First-principles data

RhCa₃O₆ in Fm-3m by AM05 => mean atomic volume 13 Å³ per atom
PtSnSe3 in C2/m by rev-vdW-DF2 => mean atomic volume 27 Å³ per atom
ZrAs₂O₆F₂ in P-3m1, uniaxial [0001] strain of +1.2% by r2SCAN+D3(BJ) (remark: doubtful: it relaxed to a cell whose proportions differ from the given one's by over 8%) => mean atomic volume 15 Å³ per atom
Cu₃Mn₂Zr in P4/mmm by PBEsol => mean atomic volume 14 Å³ per atom
TaNiSr₂O₆ in Fm-3m, without spin polarization by optB88-vdW => mean atomic volume 12 Å³ per atom
Sn in Fm-3m by MACE-MPA-0 (machine-learned potential) => mean atomic volume 27 Å³ per atom; vs experimental value: Sn (I41/amd): volume = 27.05 Å³/atom (diffraction)
NbTaTe₄ in R3m by r2SCAN+D3(BJ) => mean atomic volume 27 Å³ per atom
NbOBrI₂ in C2/m by SevenNet-l3i5+D3(BJ) (machine-learned potential) => mean atomic volume 29 Å³ per atom
SiC in P3m1, uniaxial [1-100] strain of +2% by HSE06 => mean atomic volume 10 Å³ per atom; vs experimental value: unstrained SiC (R3m): volume = 10.35 Å³/atom (diffraction)
SnHgSe2 in P4/mmm by PET-OMAD-S (machine-learned potential) => mean atomic volume 24 Å³ per atom
AlCsTe₂ in Immm, at p = 8 GPa by TPSS => mean atomic volume 31 Å³ per atom
CsGeI2Br in Pmmm by optB88-vdW => mean atomic volume 40 Å³ per atom
Pd₂MgCaSi₂ in P-3m1 by PBEsol => mean atomic volume 18 Å³ per atom
Cd₅SSeTe₃ in R3m, +4.5% (0001) biaxial strain by r²SCAN => mean atomic volume 34 Å³ per atom
SnC₉Si₂ in P-4m2 by PBEsol => mean atomic volume 9 Å³ per atom
C₁₆H₁₂S₂ in P2₁ by rVV10 => mean atomic volume 10 Å³ per atom; vs experimental value: volume = 10.77 Å³/atom (300 K, diffraction)
Na₂Cs₃Cl₃IBr in I-4m2 by r²SCAN => mean atomic volume 41 Å³ per atom
VO in R-3m, initial space group C2/m by N12 => mean atomic volume 9 Å³ per atom; vs experimental value: VO (Fm-3m): volume = 8.57 Å³/atom (diffraction)
TiZrS₄ in P2/m, +1.5% (100) biaxial strain by optB88-vdW => mean atomic volume 22 Å³ per atom
Pt₄NbSSe₉ in P3m1 by rev-vdW-DF2 => mean atomic volume 21 Å³ per atom
AuCdSb in P6₃mc by OFR2 => mean atomic volume 23 Å³ per atom
C₃H₅NSe₂ in P-1 by HSE06+D3(BJ) => mean atomic volume 13 Å³ per atom
Cu₄Ti₂HfSi₄ in Imm2 by r²SCAN => mean atomic volume 14 Å³ per atom
BaSrNi2Zn2Ge4 in C222 by HSE06 => mean atomic volume 19 Å³ per atom